Experiment gives KHF2 (I4/mcm) a highest zone-centre phonon of 1450 cm⁻¹ (infrared absorption between 90 and 293 K). We ran vdW-DF2 on KHF<sub>2</sub> [R-3m] (remark: without LO-TO splitting) and found that its highest zone-center phonon frequency is 1375 cm⁻¹.
When SrAgCuSi<sub>2</sub> [I-4m2] is calculated with SevenNet-l3i5 (machine-learned potential) (remark: without LO-TO splitting), the highest zone-center phonon frequency is 376 cm⁻¹.
We ran PBEsol on Mg<sub>2</sub>CdZnSe<sub>4</sub> [Amm2] (remark: without LO-TO splitting) and found that its highest zone-center phonon frequency is 297 cm⁻¹.
We ran PET-MAD-S 1.6 (machine-learned potential) on Y5LaN6 [C2/m] (remark: without LO-TO splitting) and found that its highest zone-center phonon frequency is 541 cm⁻¹.
When GaVO4 [C2/m] is calculated with PBEsol (remark: without LO-TO splitting), the highest zone-center phonon frequency is 942 cm⁻¹.
When NbAsS [Immm] is calculated with optB88-vdW (remark: without LO-TO splitting), the highest zone-center phonon frequency is 307 cm⁻¹.
We ran PBEsol on NaIrF6 [R-3] (remark: doubtful: it relaxed to a cell whose proportions differ from the given one's by over 8%; without LO-TO splitting) and found that its highest zone-center phonon frequency is 659 cm⁻¹.
We ran MACE-MPA-0 (machine-learned potential) on Ge3Si2 [I41/amd] (remark: without LO-TO splitting) and found that its highest zone-center phonon frequency is 412 cm⁻¹.
When HgSiF6 [R-3] is calculated with HSE06 (remark: without LO-TO splitting), the highest zone-center phonon frequency is 695 cm⁻¹.
We ran PBEsol on ScGe [Cmcm] (+1.6% biaxial strain in the (001) plane) (remark: without LO-TO splitting) and found that its highest zone-center phonon frequency is 262 cm⁻¹.
When Rb2NaGaI4 [P2/m] (on the lattice of K2NaGaI4) is calculated with PBEsol (remark: without LO-TO splitting), the highest zone-center phonon frequency is 139 cm⁻¹.
When TiAlSe [P4/nmm] (at the lattice parameters of ZrAlSe) is calculated with optPBE-vdW (remark: without LO-TO splitting), the highest zone-center phonon frequency is 356 cm⁻¹.
When MgCd4Se3Te2 [R3m] is calculated with r²SCAN (remark: without LO-TO splitting), the highest zone-center phonon frequency is 265 cm⁻¹.
We ran MACE-MPA-0+D3(BJ) (machine-learned potential) on SnGe [P3m1] (+1.5% equibiaxial strain in (11-20), other strain components zero) (remark: without LO-TO splitting) and found that its highest zone-center phonon frequency is 208 cm⁻¹.
We ran r²SCAN on RbMgTeI [P3m1] (remark: without LO-TO splitting) and found that its highest zone-center phonon frequency is 270 cm⁻¹.
When alpha-SrSiO<sub>3</sub> [C2/c] is calculated with rigid-ion Morse (force field) (remark: without LO-TO splitting), the highest zone-center phonon frequency is 1013 cm⁻¹.
When Al<sub>2</sub>S<sub>3</sub> [C2/m] (-1% (001) biaxial strain) is calculated with HSE06+D3(BJ) (remark: without LO-TO splitting), the highest zone-center phonon frequency is 570 cm⁻¹.
When La2ZnSi [Fm-3m] is calculated with MACE-MPA-0 (machine-learned potential) (remark: without LO-TO splitting), the highest zone-center phonon frequency is 182 cm⁻¹.
When CsCdSb [P4/nmm] (at the lattice parameters of CsCdAs) is calculated with PET-MAD-S 1.6 (machine-learned potential) (remark: without LO-TO splitting), the highest zone-center phonon frequency is 156 cm⁻¹.
When Zr3Sn [Cmcm] (on the lattice of Ti3Sn) is calculated with HSE06 (remark: without LO-TO splitting), the highest zone-center phonon frequency is 280 cm⁻¹.
When Hf2AgCu [P4mm] is calculated with HSE06 (remark: without LO-TO splitting), the highest zone-center phonon frequency is 171 cm⁻¹.
We ran SevenNet-l3i5 (machine-learned potential) on Ge<sub>2</sub>Sn<sub>4</sub>Se<sub>5</sub>Te [P3m1] (-0.5% (11-20) biaxial strain) (remark: without LO-TO splitting) and found that its highest zone-center phonon frequency is 176 cm⁻¹.
We ran r²SCAN on Ir<sub>2</sub>SbAsSe<sub>2</sub> [P2<sub>1</sub>] (remark: without LO-TO splitting) and found that its highest zone-center phonon frequency is 261 cm⁻¹.
Measurements on unstrained Mg2GeO4 (Fd-3m) find a highest zone-centre phonon of 777 cm⁻¹ (powder, Raman). We ran HISS on Mg<sub>2</sub>GeO<sub>4</sub> [Fd-3m] (+1.5% [001] uniaxial strain) (remark: without LO-TO splitting) and found that its highest zone-center phonon frequency is 812 cm⁻¹.
We ran PET-OMat-S (machine-learned potential) on RhAl3S6 [R-3] (remark: without LO-TO splitting) and found that its highest zone-center phonon frequency is 384 cm⁻¹.
We ran PET-OMAD-S+D3(BJ) (machine-learned potential) on Au3VSSe3 [R3m] (on the lattice of Ag3VSSe3) (remark: without LO-TO splitting) and found that its highest zone-center phonon frequency is 372 cm⁻¹.
When WAl [P4/nmm] (at the lattice parameters of WSi) is calculated with HSE06 (remark: without LO-TO splitting), the highest zone-center phonon frequency is 440 cm⁻¹.
In the lab, unstrained CuInS2 (I-42d) shows a highest zone-centre phonon of 328 cm⁻¹ (infrared spectroscopy). When chalcopyrite CuInS2 [I-42d] (+2% biaxial strain in the (001) plane) is calculated with PBEsol (remark: without LO-TO splitting), the highest zone-center phonon frequency is 311 cm⁻¹.
When Cu4SnSiS6 [Cm] is calculated with HSE06 (remark: without LO-TO splitting), the highest zone-center phonon frequency is 547 cm⁻¹.
When Mg<sub>2</sub>Nb<sub>2</sub>Se<sub>7</sub> [C2/m] is calculated with SevenNet-0 (machine-learned potential) (remark: without LO-TO splitting), the highest zone-center phonon frequency is 316 cm⁻¹.
When Ta<sub>3</sub>Ni [P4/mmm] is calculated with PET-OMat-S (machine-learned potential) (remark: without LO-TO splitting), the highest zone-center phonon frequency is 187 cm⁻¹.
When TaMoPt<sub>2</sub> [Pmmm] is calculated with PBEsol (remark: without LO-TO splitting), the highest zone-center phonon frequency is 219 cm⁻¹.